First-principles data

Task: estimate the PBEsol result for iridium zinc boride (Ir₂Zn₂B) (space group P4/mbm).
Answer: bulk modulus 219 GPa

Task: estimate the rVV10 result for Pt₃SnS₄Se₄ (space group P3̄m1).
Answer: elastic constant C13 27.83 GPa, elastic constant C33 36.89 GPa, elastic constant C44 16.83 GPa and Poisson's ratio (Hill average) 0.262

Task: estimate the HSE06+D3 result for a freestanding sheet of lithium palladium iodide (Li₂PdI₆) (space group P3̄1m) (1 monolayer).
Answer: mean distance to the nearest neighbour 2.732 Å, height between the outermost atoms 3.154 Å and lattice constant a 7.062 Å

Task: estimate the r²SCAN result for PbSn₂Cd₃Na₃K₃S₁₂ (space group C2).
Answer: density 3.469 g/cm³, mean distance to the nearest neighbour 2.584 Å, lattice constant a 22.21 Å, lattice constant b 8.736 Å, lattice constant c 7.031 Å and β of the conventional cell 108.3 °

Task: estimate the r²SCAN result for ordered In₀.₆Ga₀.₄As(100) (space group C2) (film 4.7 angstroms in thickness).
Answer: mean distance to the nearest neighbour 2.539 Å, distance between the film's outermost nuclei 3.529 Å and shortest distance between two atoms 2.367 Å

Task: estimate the PBEsol result for ReKCl₄F₂ (space group I4/mmm).
Answer: volume 33.0 Å³/atom

Task: estimate the HSE06 result for a neutral vacant Pd site (Va_Pd) in BaPdSn intermetallic (space group P2₁3) (relative to the pure elements, supercell of 24 atoms) (remark: doubtful: it includes the strain energy of another functional's geometry).
Answer: formation energy 1.68 eV

Q: What does HSE03 give for a (110)-oriented surface of yttrium nickel fluoride (Y₂NiF₈) (space group C2/m) (film 16.5 angstroms in thickness)?
A: The largest spin moment on one atom is 1.792 μB.

Q: What does PBEsol give for ordered Mg₀.₂Cd₀.₈Se₀.₄Te₀.₆(010) (space group Cm) (film 8.9 angstroms in thickness)?
A: The ionization energy is 5.57 eV.

Q: What does r²SCAN give for a neutral vacant C site (Va_C) in Nb₃Ti₂CN₄ (space group P6̄m2) (relative to the pure elements, supercell of 40 atoms)?
A: The formation energy is 0.84 eV.

Q: What does WC give for the (110) surface of B2NP (space group Pmc21) (7.5 Å film)?
A: The theoretical band gap is 1.09 eV.

Q: What does r²SCAN give for Ba2GeP2 (space group P21/c)?
A: The lattice constant a is 8.619 Å, the lattice constant b is 9.597 Å and the lattice constant c is 7.541 Å.
Measurements on it find a = 8.553, b = 9.515, c = 7.481 Å (on the paper's own axes).

Task: estimate the r²SCAN+rVV10+SOC result for ordered Al₀.₂₅In₀.₅Ga₀.₂₅P₀.₇₅Sb₀.₂₅ (space group Pm).
Answer: volume 24.8 Å³/atom

Q: What does HSE06 give for ordered SrTa₀.₅Nb₀.₅NO₂ (space group I4)?
A: The volume is 13.2 Å³/atom.

Task: estimate the MACE-MPA-0 (machine-learned potential) result for Zr₈Cu₂FeNi intermetallic (space group P422).
Answer: transverse speed of sound in a polycrystal 1.815 km/s and elastic Debye temperature 229.5 K

Task: estimate the r²SCAN+rVV10 result for nickel gallium telluride (Ni₃GaTe₂) (space group P6₃/mmc).
Answer: theoretical band gap 0.00 eV

Q: What does WC give for Mg4Au2Sn (space group R-3m)?
A: The density of states within about 0.2 eV of the Fermi level is 0.327 states/eV per atom.

Q: What does HSE06 give for a (11-20) film of Ag5Al (about 9 Å thick ({110} on the underlying cubic axes))?
A: The theoretical band gap is 0.00 eV.

Task: estimate the PBEsol result for a (101̄0)-oriented surface of titanium niobium carbide (TiNb₂C) (space group P6₃/mmc) (film 5.3 angstroms in thickness).
Answer: surface energy 2.63 J/m2

Q: What does r²SCAN+rVV10 give for a freestanding sheet of yttrium gallium iodide (YGaI₄) (space group C2/m) (N = 3 layers) (remark: doubtful: the result may have an error that comes from the set-up or the analysis)?
A: The mean electron effective mass is 0.69 m_e.

Task: estimate the PBEsol result for a (100)-oriented surface of Co₂Ni intermetallic (space group I4/mmm) (film 6.1 angstroms in thickness).
Answer: work function 4.60 eV

Q: What does r²SCAN+SOC give for ordered Cs₀.₅Rb₀.₅CdSb₀.₅As₀.₅ (space group Imm2)?
A: The volume is 33.7 Å³/atom.

Task: estimate the PBEsol result for Au₂RbPSe₄ (space group I222).
Answer: mean electron effective mass 0.64 m_e

Q: What does HSE06 give for a (101̄0)-oriented surface of BaIrO₃ (barium iridate) (space group P6₃mc) (film 14.8 angstroms in thickness) (remark: doubtful: it includes the strain energy of another functional's geometry)?
A: The surface energy is 0.37 J/m2.